First-principles data

According to PBEsol, a 2D slab of Sn₂Ge₂Te₃Se has an enthalpy of formation of -0.08 eV atom⁻¹.
According to PET-MAD-S 1.6 (machine-learned potential), AgAu₁₁In₂Sn₂ [I4/mmm] has an enthalpy of formation of -0.03 eV atom⁻¹.
At the r2SCAN level, molybdenum mononitride [P6₃/mmc] shows an enthalpy of formation of -0.50 eV atom⁻¹. As measured, MoN (phase not stated) has a formation enthalpy of -17 kcal/mol.
At the r2SCAN level, boron thiophosphate [I-4] shows an enthalpy of formation of -0.37 eV atom⁻¹.
According to SevenNet-0 (machine-learned potential), ZrNb₃N₄ [Pm-3m] has an enthalpy of formation of -1.11 eV atom⁻¹.
According to PBE, PtPdCo2Ge4 [Pm] has an enthalpy of formation of -0.35 eV atom⁻¹.
At the AM05 level, La₃ScO₆ [R3] shows an enthalpy of formation of -3.41 eV atom⁻¹.
According to r2SCAN, PtAuSn₈ [C222] has an enthalpy of formation of -0.09 eV atom⁻¹.
At the PET-OMat-S (machine-learned potential) level, Hf2Ti7 [Amm2] shows an enthalpy of formation of 0.04 eV atom⁻¹.
At the MACE-MPA-0 (machine-learned potential) level, Ta₃Nb₄VN₈ [Cm] shows an enthalpy of formation of -1.04 eV atom⁻¹.
According to PBE, RbKBa₃Sr₃ [Pm] (remark: doubtful: it includes the strain energy of another functional's geometry) has an enthalpy of formation of 0.11 eV atom⁻¹.
At the PET-MAD-S 1.6 (machine-learned potential) level, rhombohedral antimony triselenide (remark: doubtful: it includes the strain energy of another functional's geometry) shows an enthalpy of formation of -0.25 eV atom⁻¹. Experimentally, Sb2Se3 (Pnma) has a formation enthalpy of -128 kJ/mol, or -0.265 eV per atom (at 298.15 K, by direct synthesis calorimetry).
According to PBE+D3(BJ), In4Ga4SSe7 [Pm] has an enthalpy of formation of -0.50 eV atom⁻¹.
According to TPSS, BaSr₂Zr₂SnO₉ [Cmmm] (remark: doubtful: it includes the strain energy of another functional's geometry) has an enthalpy of formation of -3.00 eV atom⁻¹.
According to PBEsol, Ag2Al2SeS3 [C2] has an enthalpy of formation of -0.71 eV atom⁻¹.
At the PET-MAD-S 1.6 (machine-learned potential) level, InPb₄Te₅ [I4/mmm] shows an enthalpy of formation of -0.49 eV atom⁻¹.